## monoclinic PbS$_{2}$Sn (Cm)
r²SCAN+rVV10 results
lattice constant a: 6.973 Å
lattice constant b: 4.025 Å
lattice constant c: 7.808 Å
density: 6.192 g/cm³
mean distance to the nearest neighbour: 2.764 Å
mean distance from S to its 3 nearest neighbours: 2.765 Å
experiment: PbS2Sn (teallite, GeS type, Pnma): density = 6.501 g/cm³ (298 K, X-ray diffraction)

## trigonal In$_{2}$Rh$_{2}$Sn (P$\bar{3}$m1)
r2SCAN results
lattice constant a: 4.456 Å
lattice constant c: 5.559 Å
density: 9.628 g/cm³
mean distance to the nearest neighbour: 2.719 Å

## MoAs2 (C2/m)
r2SCAN results
lattice constant a: 9.071 Å
lattice constant b: 3.326 Å
lattice constant c: 7.740 Å
density: 8.023 g/cm³
mean distance to the nearest neighbour: 2.544 Å
β of the conventional cell: 119.4 °
experiment: a = 9.064, b = 3.295, c = 7.715 Å (on the paper's own axes)

## tetragonal gallium sesquitelluride (I4$_{1}$md), (001) plane strained biaxially by +0.75%
r2SCAN results
lattice constant a: 7.805 Å
lattice constant c: 11.87 Å
density: 4.797 g/cm³
mean distance to the nearest neighbour: 2.607 Å
shortest distance from Te to its first shell of neighbours: 2.590 Å
longest distance from Te to its first shell of neighbours: 2.689 Å
experiment: unstrained Ga2Te3 (sphalerite, F-43m): density = 5.75 g/cm³

## GeSi5C2 (Amm2), at 1.5 GPa
r2SCAN results
lattice constant a: 3.428 Å
lattice constant b: 6.953 Å
lattice constant c: 10.03 Å
density: 3.292 g/cm³
mean distance to the nearest neighbour: 2.067 Å
shortest distance from Si to its first shell of neighbours: 1.982 Å

## BaCaBeSb2 (Cmc21), at 1 GPa
r2SCAN results
lattice constant a: 4.532 Å
lattice constant b: 17.86 Å
lattice constant c: 7.272 Å
density: 4.851 g/cm³
mean distance to the nearest neighbour: 2.895 Å
shortest distance from Be to its first shell of neighbours: 2.648 Å

## pyrite-type magnesium difluoride
r2SCAN results
lattice constant a: 4.918 Å
density: 3.479 g/cm³
mean distance to the nearest neighbour: 2.009 Å
shortest distance from Mg to its first shell of neighbours: 2.009 Å
longest distance from Mg to its first shell of neighbours: 2.009 Å
experiment: MgF2 (P42/mnm): density = 3.148 g/cm³ (theoretical density)

## AgAuBr2Cl2 (P-1), -4.5% biaxial strain in the (001) plane
r²SCAN+D3(BJ) results
lattice constant a: 3.929 Å
lattice constant b: 6.393 Å
lattice constant c: 12.60 Å
density: 5.946 g/cm³
mean distance to the nearest neighbour: 2.424 Å
shortest distance from Au to its first shell of neighbours: 2.312 Å

## cubic AgCl$_{6}$Rb$_{2}$Sc (Fm$\bar{3}$m)
HSE06 results
lattice constant a: 10.44 Å
density: 3.129 g/cm³
mean distance to the nearest neighbour: 2.753 Å

## rhombohedral AgScSe$_{2}$ (R3m), -1.5% [0001] uniaxial strain
r2SCAN results
lattice constant a: 3.947 Å
lattice constant c: 21.08 Å
density: 5.445 g/cm³
mean distance to the nearest neighbour: 2.618 Å
shortest distance from Sc to its first shell of neighbours: 2.671 Å
longest distance from Sc to its first shell of neighbours: 3.104 Å
experiment: unstrained AgScSe2 (orthorhombic, AgErSe2 type, P212121): density = 5.33 g/cm³ (X-ray density)

## WZ indium monophosphide, +0.75% [1$\bar{1}$00] uniaxial strain
r2SCAN results
lattice constant a: 4.189 Å
lattice constant c: 6.834 Å
density: 4.687 g/cm³
mean distance to the nearest neighbour: 2.557 Å
shortest distance from In to its first shell of neighbours: 2.557 Å
longest distance from In to its first shell of neighbours: 2.564 Å
experiment: InP (P63mc): a = 4.142, c = 6.801 Å (nanostructure, X-ray diffraction); unstrained InP (cubic, F-43m): density = 4.79 g/cm³

## tetragonal Ca$_{2}$FeNPt (P4/mmm)
r2SCAN results
lattice constant a: 4.904 Å
lattice constant c: 3.734 Å
density: 6.381 g/cm³
mean distance to the nearest neighbour: 2.344 Å
mean distance from Fe to its 2 nearest neighbours: 1.867 Å

## orthorhombic Co$_{3}$Cu (Immm)
r2SCAN results
lattice constant a: 3.540 Å
lattice constant b: 3.526 Å
lattice constant c: 7.066 Å
density: 9.050 g/cm³
mean distance to the nearest neighbour: 2.495 Å
mean distance from Cu to its 12 nearest neighbours: 2.498 Å

## tetragonal GaIrMgNi (I$\bar{4}$m2)
r2SCAN results
lattice constant a: 4.229 Å
lattice constant c: 6.003 Å
density: 10.67 g/cm³
mean distance to the nearest neighbour: 2.593 Å
mean distance from Mg to its 8 nearest neighbours: 2.593 Å

## LaY3Ag2 (P4/mmm)
PBEsol results
lattice constant a: 3.585 Å
lattice constant c: 12.26 Å
density: 6.550 g/cm³
mean distance to the nearest neighbour: 3.173 Å
mean distance from La to its 12 nearest neighbours: 3.601 Å

## tetragonal AlMoRu (I4mm)
r2SCAN results
lattice constant a: 2.947 Å
lattice constant c: 9.796 Å
density: 8.747 g/cm³
mean distance to the nearest neighbour: 2.599 Å